compound, space group, theory, bulk modulus B [GPa], measured
fcc iridium, "Fm-3m, no. 225", LDA, 406, "bulk modulus = 339 GPa (fcc, high-pressure powder XRD)"